Mn3InC (Pm-3m): calculated and measured properties

### Lattice constant a
| source | value | notes |
|---|---|---|
| DFT (PBEsol) | 3.86 Å | calculated |
| r2SCAN meta-GGA | 4.072 Å | calculated |
| expt. | 3.997 Å | room-temperature powder XRD |